First-principles data

Q: What does DFT (PBEsol) give for SiO2 (C2/m, no. 12)?
A: The volume is 9.1 Å³ per atom.
As measured, SiO2 (P3221) has a volume of 12.55 Å³/atom (diffraction).

Task: estimate the DFT-LDA result for Si4CSn3 (Pm, no. 6) (uniaxially strained by +3% along [010]).
Answer: volume 21.2 Å³ per atom

Task: estimate the EAM (force field) result for CoCuAl (Pmmm, no. 47).
Answer: volume 15.6 Å³ per atom

Task: estimate the DFT (PBEsol) result for ordered NbAs0.5P0.5 (Imm2, no. 44) ((100)-plane biaxial strain: +2%).
Answer: volume 16.7 Å³ per atom

Q: What does DFT (PBE) give for MnFeGe2 (P2_1, no. 4) (uniaxially strained by -0.8% along [100])?
A: The volume is 13.0 Å³ per atom.

Task: estimate the DFT (PBEsol) result for ScGaAl4N6 (Cm, no. 8).
Answer: volume 11.1 Å³ per atom

Task: estimate the revPBE result for LaAgO3 (R-3c) (started as R-3c).
Answer: volume 14.4 Å³ per atom

Q: What does DFT (PBEsol) give for La3Ir8Ag (R3m, no. 160) ((0001)-plane biaxial strain: +0.75%)?
A: The volume is 18.4 Å³ per atom.

Task: estimate the PBEsol+U result for LiFePO4 (I-4) (spins ferromagnetic) (remark: doubtful: the cell isn't fully relaxed).
Answer: volume 12.1 Å³ per atom
As measured, LiFePO4 (Pnma) has a volume of 10.41 Å³/atom (293 K, diffraction).

Task: estimate the DFT-LDA result for RbOH (P21/m).
Answer: volume 15.2 Å³ per atom

Task: estimate the MACE-MPA-0 (machine-learned potential) result for Cu3SbS4 (I-43m, no. 217).
Answer: volume 17.7 Å³ per atom
Measurements on Cu3SbS4 (I-42m) find a volume of 19.55 Å³/atom (diffraction).

Q: What does PET-OMat-S (machine-learned potential) give for Sr2MoCrO6 (P4/mmm) (+1% biaxial strain in the (001) plane) (remark: not the ground state)?
A: The volume is 12.9 Å³ per atom.

Q: What does r2SCAN meta-GGA give for ordered Hf0.25Ti0.75N (Cmmm, no. 65)?
A: The volume is 10.1 Å³ per atom.

Q: What does PBE+SOC give for rutile SnO2 (P4_2/mnm, no. 136)?
A: The volume is 12.6 Å³ per atom.
Experimentally, SnO2 (P42/mnm) has a volume of 11.92 Å³/atom (diffraction).

Q: What does DFT (PBEsol) give for Ag3Zn3Sn2 (Pm, no. 6) ((010)-plane biaxial strain: +1%)?
A: The volume is 18.5 Å³ per atom.

Q: What does SevenNet-l3i5 (machine-learned potential) give for TaPV2O10 (P4)?
A: The volume is 13.0 Å³ per atom.

Task: estimate the PET-OMAD-S+D3(BJ) (machine-learned potential) result for Ga3AlP3As (R3m, no. 160) ((0001)-plane biaxial strain: +3%).
Answer: volume 21.1 Å³ per atom

Task: estimate the DFT (PBEsol) result for TaVN2 (P3m1, no. 156).
Answer: volume 11.2 Å³ per atom

Q: What does DFT (PBEsol) give for TaAs (P63/mmc)?
A: The volume is 17.0 Å³ per atom.

Q: What does MACE-MPA-0 (machine-learned potential) give for LaZn (Pm-3m)?
A: The volume is 26.7 Å³ per atom.
Experimentally, it has a volume of 26.37 Å³/atom (diffraction).

Task: estimate the rigid-ion Morse (force field) result for cubic BaZrO3 (Pm-3m) (at 6 GPa).
Answer: volume 14.3 Å³ per atom
Measurements on BaZrO3 (Pm-3m) at ambient pressure find a volume of 14.73 Å³/atom (diffraction).

Task: estimate the r2SCAN meta-GGA result for TiTaSiGe (Pmmm, no. 47).
Answer: volume 15.7 Å³ per atom

Task: estimate the MACE-MPA-0 (machine-learned potential) result for V5B2Si T2 phase.
Answer: volume 11.4 Å³ per atom
When it is measured, the volume is 11.38 Å³/atom (diffraction).

Q: What does DFT (PBE) give for rock salt LaAs ((110)-plane biaxial strain: -1.5%)?
A: The volume is 29.1 Å³ per atom.
Measurements on unstrained LaAs (Fm-3m) find a volume of 29.09 Å³/atom (diffraction).

Q: What does r2SCAN meta-GGA give for BaGe (Cmcm, no. 63)?
A: The volume is 33.5 Å³ per atom.
Experimentally, it has a volume of 32.45 Å³/atom (diffraction).

Q: What does DFT-LDA give for Ge2Si (I-4m2) (-1% biaxial strain in the (001) plane)?
A: The volume is 21.3 Å³ per atom.

Task: estimate the SevenNet-0 (machine-learned potential) result for As2TaOsO8 (I-4, no. 82).
Answer: volume 12.0 Å³ per atom

Task: estimate the PBE+U result for Gd2Ir2O5S2 (I4/mmm).
Answer: volume 16.2 Å³ per atom

Task: estimate the DFT (PBE) result for ZrTiGe2Si2 (F222, no. 22).
Answer: volume 16.4 Å³ per atom

Task: estimate the DFT (PBE) result for Rb2CdSnBr6 (P4/mmm, no. 123).
Answer: volume 37.6 Å³ per atom

Q: What does r2SCAN meta-GGA give for KLaSn2O6 (P4/mmm, no. 123) ((001)-plane biaxial strain: +0.8%)?
A: The volume is 13.6 Å³ per atom.

Q: What does PET-OMat-S (machine-learned potential) give for PdNiGeSi (P2_1/m, no. 11)?
A: The volume is 14.5 Å³ per atom.